Simulation summary

compound & symmetry & system & lab value & functional & result \\
\hline
Sn$_{2}$PbSrO$_{6}$ & I-42m & -1% strain applied along the [001] axis & - & DFT-PBE & cell parameter a 5.774 angstrom; c-axis length 8.295 angstrom; volumetric mass density 7.544 g/cm3; mean nearest-neighbor separation 2.189 angstrom; minimum distance from O to its nearest neighbors 2.074 angstrom; d$_{max}$ from O to its first coordination shell 2.088 angstrom \\
Cd$_{2}$MgSeTe$_{2}$ & P3m1 & - & - & PET-OMat-S (machine-learned potential) & lowest zone-center optical phonon frequency (negative if imaginary) 27.01 cm^-1 \\
AlNaTe$_{2}$ & I4/mcm & - & - & DFT-PBEsol & CBM effective mass 0.28 m0 \\
bcc molybdenum & - & - & volume 15.57 Å³/atom (diffraction) & DFT-PBE & volume per atom 15.9 A^3/atom \\
NiCoGeSi & Pm & +1% strain applied along the [001] axis & - & DFT-PBE & density of states N(E) averaged over approximately E$_{F}$ ± 0.2 eV 0.364 states/eV per atom; E(ε) − E(0) 0.620 meV/atom; uniaxial tensile stress (negative in compression) 1.620 GPa \\
SnPb$_{7}$S$_{4}$Se$_{4}$ & Cmmm & -1.5% biaxial strain in (100), no Poisson relaxation & - & DFT-PBEsol & mean nearest-neighbor separation 2.943 angstrom; minimum distance from Pb to its nearest neighbors 2.958 angstrom; d$_{max}$ from Pb to its first coordination shell 2.995 angstrom \\
ScGe$_{2}$SbTe$_{5}$ & P3m1 & (0001) plane strained biaxially by -1% & - & DFT-PBE & theoretical bandgap energy 0.39 eV \\
Sr$_{3}$SSe$_{2}$ & P-6m2 & - & - & DFT (LDA) & hole effective mass m$_{h}$* harmonically averaged over directions 0.860 m0 \\